- Co$_4$NiPd (space group P3m1), (11$\bar{2}$0)-oriented surface, 3.8 Å film: GGA-PBEsol specific surface energy 2.58 J/m^2
- HfZn$_3$Zr$_2$ (space group P4/mmm), (110)-oriented surface, 7.0 Å film: AM05 D(E) averaged from about 0.2 eV below to about 0.2 eV above E$_F$ 1.169 states/eV per atom
- SeTe$_2$ (space group R3m), two-dimensional crystal, 2 layers: r2SCAN+D3(BJ) cleavage energy 0.39 J/m^2
- Ti (space group P6/mmm): r²SCAN mean atomic volume 17.0 Å^3/atom; vs experiment: Ti (P63/mmc): volume = 17.66 Å³/atom (diffraction)
- Ag$_5$La$_3$Zn$_6$ (space group C2/m), neutral point defect Va$_{Zn}$ (6-fold site), 28-atom cell, from the pure elements: r²SCAN formation energy 0.80 eV
- Mo$_2$S$_8$TaV (space group P$\bar{6}$m2), neutral point defect Va$_{S}$ (site 4 of 4), 36-atom cell: rVV10 average outward movement of the atoms coordinating the defect site 0.343 Å, maximum host-atom displacement 1.437 Å
- AlGeO$_3$ (space group P$\bar{3}$1m), (11$\bar{2}$0)-oriented surface, 4.8 Å film: r2SCAN+D3(BJ)-ATM CBM depth below vacuum 5.13 eV
- IrNi4Zn5 (space group P4/mmm): GGA-PBEsol E$_f$ -0.24 eV per atom